- cobalt distannide (CoSn2) (space group I4/mcm): DFT-LDA density of electronic states g(E) within roughly 0.2 eV on either side of the Fermi level 0.474 states/eV per atom
- Zn2Cd2STe3 (space group C2): rev-vdW-DF2 (remark: doubtful: it includes the strain energy of another functional's geometry) formation energy from the elements -0.5 eV per atom
- CaPd2P4 (space group I4/mmm), fixed BaPd2P4 cell: r2SCAN-L density of electronic states g(E) within roughly 0.2 eV on either side of the Fermi level 0.246 states/eV per atom
- NbAu (space group P4/nmm): MS-B86bl formation energy from the elements -0.2 eV per atom
- Li2CdI4 (space group Cmmm): GGA-PBEsol low-frequency dielectric constant 13
- Fe2Ni3Ag (space group P4/mmm): PET-OMat-S (machine-learned potential) formation energy from the elements 0.1 eV per atom
- Cs4TlBr5 (space group I4): DD-r2SCANH+SOC theoretical E_gap 6.1 eV
- In4Sn (space group C2/m), (001) biaxial strain, ε = +0.75%: HSE06 hybrid DFT density of electronic states g(E) within roughly 0.2 eV on either side of the Fermi level 0.421 states/eV per atom, strain energy 0.851 meV/atom, mean in-plane stress (negative in compression) 0.654 GPa
- ordered GeS0.25Se0.75 (space group R-3m): HSE06 hybrid DFT average volume per atom 22 Å3/atom
- Mg3AlGaO6 (space group R3m): MACE-MPA-0 (machine-learned potential) average volume per atom 11 Å3/atom
- BaBS3 (space group P1): GGA-PBEsol Debye temperature from elastic constants 226.8 K, harmonic average of the effective mass of holes over crystal directions 1.803 mₑ
- Ta5NbC4 (space group P4/m): CHGNet 0.3.0 (machine-learned potential) (remark: without LO-TO splitting) highest Γ-point phonon frequency 562 cm-1
- Cu2Au2Ag (space group C2/c), +1.5% (001) biaxial strain, out-of-plane dimension fixed: GGA-PBEsol (remark: without LO-TO splitting) highest Γ-point phonon frequency 201 cm-1
- ordered Mg0.25Cd0.75Te (space group P3m1), uniaxial strain ε = +1% along [1-100]: HSE06 hybrid DFT average volume per atom 35 Å3/atom
- cadmium carbodiimide (CdCN2) (space group R-3m): r2SCAN meta-GGA unit cell dimension a 3.556 angstrom, c lattice constant 14.58 angstrom, density ρ 4.754 g cm⁻³, nearest-neighbor distance averaged over all atoms 1.517 angstrom, min. Cd–1NN distance 2.378 angstrom, first-shell Cd bond distance (max.) 2.378 angstrom [measured: a = 3.532, c = 14.555 Å (diffraction)]
- InGaAl4P2Sb4 (space group Cm): GGA-PBEsol bulk modulus B 59 GPa